DFT results

ZnIr2Ge (space group #123) was studied in HISS+SOC, where its V/N equals 13.6 A^3/atom.

NaLiGeF6 (space group #149) was studied in r²SCAN, where its V/N equals 11.8 A^3/atom.

Li3Au (space group #221) was studied in PBEsol, where its V/N equals 15.1 A^3/atom. In experiments on Li3Au (Fm-3m), the volume is 15.64 Å³/atom (diffraction).

CdSn2ZnO4 (space group Pm) was studied in optB88-vdW, where its V/N equals 16.0 A^3/atom.

alpha-beryllium oxide (+1.5% biaxial strain parallel to (11-20)) was studied in PBEsol, where its V/N equals 7.0 A^3/atom. Experiment gives unstrained BeO (P63mc) a volume of 6.90 Å³/atom (diffraction).

Within HSE06, ScRbO2 (space group #194) (uniaxial [1-100] strain of +1%) is found to have a V/N of 14.7 A^3/atom. Measurements on unstrained ScRbO2 (P63/mmc) find a volume of 14.63 Å³/atom (diffraction).

Within BEEF-vdW, SnMg4Se2Te3 (space group #160) (+2% biaxial strain parallel to (0001)) is found to have a V/N of 26.7 A^3/atom.

Within SCAN+rVV10, W2YSi2C (space group #123) is found to have a V/N of 15.4 A^3/atom.

Within SevenNet-0 (machine-learned potential), PdPt5Sn2 (space group I4/mmm) is found to have a V/N of 16.7 A^3/atom.

Within r²SCAN+D3(BJ)+SOC, Sr2Bi2O7 (space group Imma) (-0.8% uniaxial strain along [001]) is found to have a V/N of 14.9 A^3/atom.

mercury titanate (space group #148) was studied in MACE-MPA-0 (machine-learned potential), where its V/N equals 12.9 A^3/atom.

Within HSE06, Rh3Ta (space group #194) is found to have a V/N of 14.2 A^3/atom. In the lab, Rh3Ta (Pm-3m) shows a volume of 14.38 Å³/atom (diffraction).